CdGeO3 ilmenite (R-3): calculated and measured properties

Lattice constant a: measured: 5.099 Å (structure refinement) | calculated: PBEsol 5.132 Å; HSE06 5.112 Å; r2SCAN 5.125 Å
Lattice constant c: measured: 14.932 Å (structure refinement) | calculated: HSE06 15.07 Å; r2SCAN 15.06 Å; PBEsol 15 Å